alpha-WO3 (space group P4/nmm), under biaxial strain of -0.5% in the (100) plane | r2SCAN | energy relative to the unstrained cell: 0.535 meV/atom | mean in-plane stress, positive in tension: -1.240 GPa
InGaAs2 (space group P3m1), +1.5% biaxial strain in the (11-20) plane, other dimensions held | r2SCAN (remark: without LO-TO splitting) | highest zone-center phonon frequency: 236 cm-1
monoclinic Nb8CN7 (space group C2/m), uniaxial [100] strain of +1% | r2SCAN | density of states within about 0.4 eV of the Fermi level: 0.267 states/eV per atom | energy relative to the unstrained cell: 1.564 meV/atom | uniaxial stress, positive in tension: 4.815 GPa
hexagonal LiCu3In2 (space group P-6m2) | MACE-MPA-0 (machine-learned potential) | lowest optical phonon at the zone centre (negative if imaginary): 34.12 cm⁻¹
tetragonal NaAuRe2O8 (space group I-4), external pressure of 6 GPa | BLYP | mean electron effective mass: 0.79 m_e
24R-ZnS, uniaxial [0001] strain of +2% | CHGNet 0.3.0+D3(BJ) (machine-learned potential) | energy relative to the unstrained cell: 2.179 meV/atom | uniaxial stress, positive in tension: 1.636 GPa
tetragonal Zn4SnSiO8 (space group I-4), using the Zn4GeSiO8 cell parameters | HSE06@PBE | computed smallest direct gap: 3.833 eV
PtTiSi2 (space group Pmn21) | AM05 | formation energy: -0.66 eV/atom
ordered Bi2S1.5Te1.5, atomically thin sheet, biaxial in-plane strain ε = +2.4% | PBEsol | mean electron effective mass: 0.11 m_e
monoclinic KNO2 (space group Cm) | GW (G0W0 from PBE) | computed smallest direct gap: 6.987 eV
rhombohedral ordered CoGe0.625Si0.375 (space group R3) | RPBE | density of states within about 0.4 eV of the Fermi level: 0.472 states/eV per atom
delafossite AgAlO2 (space group R-3m), uniaxial [0001] strain of -3.6% | PBEsol | lowest optical phonon at the zone centre (negative if imaginary): 95.20 cm⁻¹
tetragonal HfZr2SiO8 (space group I-4), external pressure of 15 GPa | WC | computed smallest direct gap: 4.247 eV
AlBNP (space group P-6m2), +1.5% shear strain between [1-100] and [11-20] | PET-MAD-S 1.6+D3(BJ) (machine-learned potential) (remark: without LO-TO splitting) | highest zone-center phonon frequency: 1048 cm-1
rhombohedral ZnSiO3 (space group R3m) | MACE-MPA-0+D3(BJ) (machine-learned potential) | bulk modulus: 76 GPa; vs experiment: ZnSiO3 (high-pressure P21/c clinopyroxene): bulk modulus = 68 GPa (K0 of high-pressure phase)
monoclinic ordered GeS0.125Se0.875 (space group Cm), uniaxial [010] strain of -0.75% | rev-vdW-DF2 (remark: doubtful) | hole mass (harmonic mean over directions): 0.400 m_e
Ag3CuIn8 (space group C222) | PBE | formation energy: -0.02 eV/atom
Al4P3As (space group Amm2) | AM05 | hole mass (harmonic mean over directions): 0.298 m_e
monoclinic HfNb2TiC4 (space group C2/m), under biaxial strain of -0.5% in the (100) plane | PBEsol | density of states within about 0.2 eV of the Fermi level: 0.318 states/eV per atom | energy relative to the unstrained cell: 1.087 meV/atom | mean in-plane stress, positive in tension: -2.987 GPa
trigonal SnSi11 (space group P3m1) | r2SCAN | lattice constant a: 3.890 Å | lattice constant c: 19.38 Å | density: 2.797 g/cm³ | mean distance to the nearest neighbour: 2.378 Å | shortest distance from Si to its first shell of neighbours: 2.346 Å | longest distance from Si to its first shell of neighbours: 2.592 Å
trigonal SnGe2Se3 (space group P3m1) | SevenNet-l3i5 (machine-learned potential) | lowest optical phonon at the zone centre (negative if imaginary): 46.22 cm⁻¹
monoclinic GePSe3 (space group C2/m) | rev-vdW-DF2 | hole mass (harmonic mean over directions): 0.420 m_e
merenskyite (PdTe2) | RPBE | volume: 26.3 Å³/atom; vs experiment: volume = 23.90 Å³/atom (113 K, diffraction)
willemite-II Si3N4 | PET-OMat-S (machine-learned potential) | volume: 9.8 Å³/atom; vs experiment: Si3N4 (P63/m): volume = 10.39 Å³/atom (200 K, diffraction)
trigonal AuAl2 (space group P-3m1) | PBEsol | bulk modulus: 102 GPa
monoclinic MnNi3O4 (space group P2/m) | PBEsol | volume: 9.1 Å³/atom
tetragonal Pb2LaTaO6 (space group P4/mmm) | MACE-MPA-0 (machine-learned potential) | formation energy: -2.16 eV/atom
cubic Ni3ZnO4 (space group Pm-3n) | PBEsol (remark: doubtful: it includes the strain energy of another functional's geometry) | formation energy: -0.96 eV/atom
PbTi2ZrS6 (space group P4/mmm) | PBE | density: 4.804 g/cm³ | mean distance to the nearest neighbour: 2.540 Å | lattice constant a: 4.499 Å | lattice constant c: 10.02 Å | mean distance from the Zr site to its 12 nearest neighbours: 2.986 Å
tetragonal In3P2As (space group I-4m2), under biaxial strain of +0.8% in the (100) plane | r2SCAN | volume: 26.9 Å³/atom
Si7Ge (space group P-43m) | GFN1-xTB (tight binding) | computed smallest direct gap: 0.233 eV
cubic Co3NiFe8 (space group Pm-3m) | PBE | density of states within about 0.4 eV of the Fermi level: 0.791 states/eV per atom | spin polarisation near the Fermi level: -62.09 % | largest spin moment on one atom: 2.790 μB